| formula | space group | functional | remark | calculated bandgap [eV] | measured |
|---|---|---|---|---|---|
| ZnO | P6_3 | DFT-HSE06 | - | 2.54 | ZnO (P63mc): band gap 3.35 eV (300 K) |
| RbYP4O12 | P2_1/c | DFT-r2SCAN | - | 6.44 | - |
| AlNbO4 | I4_1md | DFT-HSE06 | - | 3.67 | - |
| LiPaO3 | C222_1 | DFT-HSE06 | - | 3.69 | - |
| WMo35N19 | Cm | DFT-r2SCAN | - | 0.00 | - |
| InMo3Re3Te6Se2 | R3 | DFT-HSE06 | - | 1.14 | - |
| KAl6O2N5 | P-4m2 | r²SCAN+rVV10 | - | 4.21 | - |
| BaPdBN | P4/nmm | DFT-r2SCAN | - | 0.00 | - |
| SmWN3 | Pna21 | DFT-HSE06 | 4f levels left out | 1.95 | - |
| ErPt | P63/mmc | DFT-PBEsol | 4f levels left out | 0.00 | - |
| AsSeCl | P2_1/c | DFT-HSE06 | - | 2.41 | - |
| BaHfSeS2 | Pnma | DFT-HSE06 | - | 1.78 | - |
| sulvanite-type Cu3TaSe4 | P-43m | r²SCAN+rVV10 | - | 1.74 | band gap 2.35 eV |
| Sr4Zn2TaSbO10F2 | Cm | DFT-r2SCAN | - | 3.08 | - |
| TlAgMg24Cd6O32 | Cm | r²SCANh | - | 1.94 | - |
| In29Ir3O48 | R-3 | DFT-HSE06 | - | 1.14 | - |